compound, space group, case, method, remark, result, expt.
rock-salt niobium carbide(110) surface, Fm-3m, 11.0 Å film, r2SCAN, -, density of states within about 0.2 eV of the Fermi level 0.369 states/eV per atom, -
rhombohedral InCu3O2(0001) surface, R-3m, 6.5 Å film, PBE+U, doubtful: it includes the strain energy of another functional's geometry, surface energy 0.2 J/m2, -
HfSnSe4, -, sheet, MS2, -, calculated band gap 0.0 eV, -
tetragonal YSc2InN4, I-4m2, "neutral missing N atom (next to 1 In, 3 Sc and 2 Y), 32-atom cell", LDA, doubtful, net spin moment of the cell 0.001 μB; largest spin moment on one atom 0.000 μB, -
B1 aluminum arsenide(001) surface, -, 7.9 Å film, r²SCAN+D4, -, work function 4.9 eV, -
Bi3Sb3Se4Te5, Cm, "sheet, 1 layer", PBE+D3(BJ), doubtful, electron affinity 4.4 eV, -
trigonal C2Si(11-20) surface, P3m1, 8.8 Å film, non-SCC DFTB (tight binding), -, surface energy 2.0 J/m2, -
GaAl2PAs2, P3m1, "(11-20) surface, 7.9 Å film", PBE, -, ionization potential 5.3 eV, -
monoclinic InAl2P3, Cm, "Hf on the In site (site 2 of 2), 1 in 6", PBEsol, doubtful, substitution energy 0.4 eV, -
TiSiO4, P2, "In substituting for Ti (site 2 of 2), 1 in 6", PBE, -, net spin moment of the cell 1 μB; largest spin moment on one atom 0.118 μB, -
trigonal CaZn2Sb2, P-3m1, -, PBE, -, lattice constant a 4.495 Å; lattice constant c 7.477 Å; density 5.260 g/cm³; mean distance to the nearest neighbour 2.822 Å; shortest distance between two atoms 2.720 Å, a = 4.441 Å
tetragonal ordered PbS0.5Se0.5(110) surface, P4/mmm, 11.9 Å film, LDA, -, surface energy 0.3 J/m2, -
tetragonal bismuth oxytelluride (Bi2O2Te), I4/mmm, "(101) surface plane, 7.6 Å film", PBEsol, -, calculated band gap 0.9 eV, -
rhombohedral ordered Cd0.5Zn0.5Se(11-20) surface, R3m, 6.3 Å film, HSE06@PBE, -, electron affinity 3.8 eV, -
rhombohedral CdPb(11-20) surface, R-3m, 6.8 Å film, LDA, -, density of states within about 0.2 eV of the Fermi level 0.446 states/eV per atom, -
tetragonal SrAgNiAs2, I-4m2, "P on the As site, under +2% of biaxial strain in the (001) plane, 10% P", PBE, -, density of states within about 0.4 eV of the Fermi level 0.466 states/eV per atom, -